Calculated properties

At the PET-OMat-S (machine-learned potential) level, Co16MoFe [No. 12] shows a volume of 11.1 Å³/atom.
According to BEEF-vdW, FeNb3Zr2 [No. 166] has a volume of 18.7 Å³/atom.
At the r²SCAN+rVV10 level, NiCoMo2Si2 [No. 160] shows a volume of 14.0 Å³/atom.
At the DFT-HSE06 level, LuKO2 [No. 166] shows a volume of 15.4 Å³/atom.
According to r²SCAN+rVV10, Co7V3 [No. 12] has a volume of 10.6 Å³/atom.
According to PET-OMat-S (machine-learned potential), WP2 [C2/m] has a volume of 14.9 Å³/atom. Measurements on WP2 (C2/m) find a volume of 14.60 Å³/atom (diffraction).
At the DFT-PBEsol level, SnTi2 [No. 63] shows a volume of 17.8 Å³/atom. Experiment gives SnTi2 (P63/mmc) a volume of 17.81 Å³/atom (diffraction).
According to BEEF-vdW, GaInZn2Ag2 [No. 6] has a volume of 19.2 Å³/atom.
At the DFT-HSE06 level, InK3F4 [No. 160] shows a volume of 20.5 Å³/atom.
At the DFT-r2SCAN level, Ni4Fe5Mn [No. 47] (remark: doubtful) shows a volume of 11.6 Å³/atom.
According to MACE-MPA-0 (machine-learned potential), cerium monosilicide [No. 62] has a volume of 23.0 Å³/atom. Experiment gives it a volume of 24.42 Å³/atom (diffraction).
According to DFT-PBEsol, Hf3UN4 [Pm-3m] has a volume of 12.0 Å³/atom.
According to DFT (LDA), Li3Ca2Sc3 [Amm2] has a volume of 23.6 Å³/atom.
According to PET-OMat-S+D3(BJ) (machine-learned potential), ZnAu2SiSe4 [No. 31] has a volume of 23.4 Å³/atom.
At the PET-MAD-S 1.6 (machine-learned potential) level, Sn2In6Ag2AuCu5 [No. 42] shows a volume of 19.0 Å³/atom.
At the r²SCAN+D3(BJ) level, BiSbSe2Cl2 [No. 6] shows a volume of 29.4 Å³/atom.
According to DFT-PBEsol, GaCdAgTe3 [No. 9] has a volume of 31.3 Å³/atom.
At the DFT-r2SCAN level, B2 ScPt [Pm-3m] shows a volume of 17.7 Å³/atom. In the lab, it shows a volume of 17.48 Å³/atom (diffraction).
At the DFT-r2SCAN level, Ga4NiCa [No. 51] shows a volume of 17.2 Å³/atom.
At the DFT-PBEsol level, ScTiPd6 [P4/mmm] shows a volume of 14.9 Å³/atom.
According to DFT-r2SCAN, Sc4PtNi3 [R-3m] has a volume of 16.1 Å³/atom.
At the PET-OMAD-S+D3(BJ) (machine-learned potential) level, ordered Mg0.5Cd0.5Te [No. 8] shows a volume of 32.5 Å³/atom.
According to DFT-PBEsol, L12-ordered CuAu3 has a volume of 15.7 Å³/atom. Experimentally, it has a volume of 15.76 Å³/atom (diffraction).
According to DFT-PBEsol, Al3Cu2Co [No. 156] has a volume of 13.0 Å³/atom.
According to DFT-r2SCAN, cubic boron arsenide [No. 216] has a volume of 13.7 Å³/atom. When BAs (F-43m) is measured, the volume is 13.63 Å³/atom (diffraction).
According to r²SCAN+D3(BJ), PtHf2TiSe8 [No. 10] has a volume of 23.6 Å³/atom.
At the DFT-PBEsol level, Co2Rh3Ir3Zr8 [No. 8] shows a volume of 17.3 Å³/atom.
According to DFT-PBEsol, FeB4 [Pnnm] has a volume of 7.0 Å³/atom. When it is measured, the volume is 7.28 Å³/atom (diffraction).
According to DFT-r2SCAN, In8NAs7 [No. 146] has a volume of 24.3 Å³/atom.
According to rigid-ion Morse (force field), cubic barium titanate has a volume of 12.8 Å³/atom. Measurements on it find a volume of 12.89 Å³/atom (diffraction).
According to DFT-HSE06, Pd2ZrMg [No. 63] has a volume of 17.8 Å³/atom.
At the DFT-r2SCAN level, IrRuMo4WTa [No. 25] shows a volume of 15.6 Å³/atom.